First-principles data

1. VSnSSe3 (space group Pm, #6), sheet, 1 layer thick: r²SCAN calculated band-gap energy 0.00 eV
2. ordered K1.25Na0.75O (space group Imm2, #44): GW (G0W0 from r2SCAN) calculated band-gap energy 2.14 eV
3. CaNb2Ru3 (space group P4/mmm): HSE06 calculated band-gap energy 0.00 eV
4. SrRu2SiP (space group I4mm): HSE06 calculated band-gap energy 0.00 eV
5. CaPd4Ga6 (space group P-6m2, #187): r²SCAN calculated band-gap energy 0.00 eV
6. SrCuCo2F8 (space group Cmmm, #65): HSE06 calculated band-gap energy 2.84 eV
7. Sr2ZrSnO6 (space group P2_1/c, #14), (0 1 0) surface, 11.5 Å thin film: r²SCAN calculated band-gap energy 3.22 eV
8. PtPdSi4 (space group R-3m), (11-20) surface, 4.1 Å film: r²SCAN calculated band-gap energy 0.00 eV
9. Ru2Rh2Co3 (space group R3m, #160), (11-20) surface, 5.2 Å thin film: vdW-DF2 calculated band-gap energy 0.00 eV
10. Al2Si2O7 (space group P2_1/c, #14), (0 1 0) surface, 4.7 Å thin film: N12-SX calculated band-gap energy 6.07 eV
11. RhPt2Bi4 (space group C2/m), (001) surface, 6.1 Å film: r²SCAN calculated band-gap energy 0.00 eV
12. MgPb2S3 (space group P-3m1, #164), (10-10) surface, 13.8 Å thin film: PBEsol calculated band-gap energy 0.71 eV
13. Fr3IrF6 (space group Fm-3m, #225): r²SCAN calculated band-gap energy 2.75 eV
14. Pd3Sn (space group I4/mmm), (100) surface, 4.1 Å film: HSE06 calculated band-gap energy 0.00 eV
15. NiPt (space group P3m1, #156), (11-20) surface, 8.0 Å thin film: HSE06 calculated band-gap energy 0.00 eV; vs experiment: bulk Pt0.5Ni0.5 (alloy, disordered fcc, Fm-3m): band gap 0 eV (a metal, no gap)
16. post-perovskite MgGeO3 (space group Cmcm, #63): HLE17 calculated band-gap energy 3.36 eV; vs experiment: MgGeO3 (Pbca): optical gap 5.68 eV (polycrystal, 295 K, diffuse reflectance)
17. SnPb2TeO4Br2 (space group Amm2, #38): B3PW91 calculated band-gap energy 2.64 eV
18. K2Na2HgAs2 (space group R-3m, #166), (11-20) surface, 13.3 Å thin film: HISS calculated band-gap energy 1.20 eV
19. CuNbO3 (space group R-3, #148): GW (G0W0 from HSE06) calculated band-gap energy 2.18 eV; vs experiment: CuNbO3 (C2/m): band gap 1.89 eV (powder, diffuse reflectance)
20. HfNbIn (space group I4mm), (110) surface, 17.5 Å film: HSE06 calculated band-gap energy 0.00 eV
21. RuRhAl2 (space group Fm-3m, #225): HSEsol calculated band-gap energy 0.00 eV
22. Mg3La3Pt2Pd (space group P-62m, #189): HSEsol calculated band-gap energy 0.00 eV
23. Ta2WGe3Si3 (space group C2, #5): r2SCAN+D3(BJ) calculated band-gap energy 0.00 eV
24. HfO2, (110) film, thickness ≈ 11 Å, S substituted for the outermost O: PBEsol calculated band-gap energy 0.25 eV